orthorhombic PrAsTe in Pnma | r2SCAN+rVV10 | V/N 27.6 Å^3/atom [experiment: volume 26.90 Å³/atom (153 K, diffraction)]
hexagonal AlNi8Gd3 in P6_3/mmc | r2SCAN | V/N 14.7 Å^3/atom
tetragonal MnCsP in P4/nmm | r2SCAN+rVV10 | V/N 26.3 Å^3/atom [experiment: volume 26.67 Å³/atom (diffraction)]
orthorhombic Ga2Zn2Ti3 in Cmmm | r2SCAN | V/N 15.2 Å^3/atom
TmRu2Si2 in I4/mmm | r2SCAN | V/N 16.2 Å^3/atom
orthorhombic MoSnCsF6 in Imma | r2SCAN+U | V/N 19.1 Å^3/atom
orthorhombic Sc3S4 in Cmmm | r2SCAN | V/N 19.9 Å^3/atom
triclinic C11H11Fe2NO7S2 in P-1 | r2SCAN+rVV10 | V/N 11.4 Å^3/atom
Sc6Rh2Ag in Immm | r2SCAN | V/N 20.7 Å^3/atom
orthorhombic CrRb5Cl8 in Cmmm | r2SCAN+U+rVV10 | V/N 37.2 Å^3/atom
triclinic V4CrNiO12 in P1 | r2SCAN+U | V/N 13.0 Å^3/atom
orthorhombic Al2Au3Sr3 in Cmcm | r2SCAN | V/N 25.8 Å^3/atom
monoclinic NpTlBr6 in C2/m | r2SCAN+rVV10 | V/N 35.4 Å^3/atom
orthorhombic Al2Zn5Ag in Pbam | r2SCAN | V/N 15.2 Å^3/atom
orthorhombic Ir4VTi5 in Pmma | r2SCAN | V/N 15.0 Å^3/atom
Sc2SbS in R-3m | r2SCAN | V/N 21.3 Å^3/atom
La2Ga3Al in Fmmm | r2SCAN | V/N 24.3 Å^3/atom
rhombohedral Pd2KS3 in R-3m | r2SCAN | V/N 22.9 Å^3/atom
cubic MoW2Ta in F-43m | r2SCAN | V/N 16.2 Å^3/atom
orthorhombic Pd4Sc3Y2Si6 in Immm | r2SCAN | V/N 17.6 Å^3/atom
monoclinic Ir3Ru2Fe in P2_1/m | r2SCAN | V/N 13.7 Å^3/atom
triclinic C15H19AgBrN3O in P-1 | r2SCAN+rVV10 | V/N 9.6 Å^3/atom
triclinic C16H12Mn3N2O16 in P-1 | r2SCAN+rVV10 | V/N 9.6 Å^3/atom
triclinic MnAg2NaCl6 in P1 | r2SCAN+U | V/N 23.4 Å^3/atom